DFT results

PBEsol run on ZrPo (P6_3/mmc), +1% uniaxial strain along [1-100] finished: atomic volume = 25.2 Å³/atom; vs experiment: unstrained ZrPo (P63/mmc): volume = 24.30 Å³/atom (diffraction)
MACE-MPA-0 (machine-learned potential) run on LaAu2Cu2 (I4/mmm) finished: enthalpy of formation = -0.38 eV per atom